We ran LDA on fcc metallic rhodium and found that its electronic density of states near the Fermi level (within about 0.2 eV) is 1.250 states/eV per atom, its Fermi velocity averaged over the Fermi surface is 6.347 10⁵ m/s, its G<sub>VRH</sub> is 184.8 GPa, its VRH-averaged elastic modulus E is 465.3 GPa, its elastic constant C<sub>11</sub> is 503.9 GPa and its elastic constant C<sub>12</sub> is 231.0 GPa. In the lab, it shows a shear modulus of 147 GPa (fcc, 298 K, annealed), a Young's modulus of 372 GPa (fcc), a C11 of 412.6 GPa (single crystal, 300 K) and a C12 of 194 GPa (single crystal).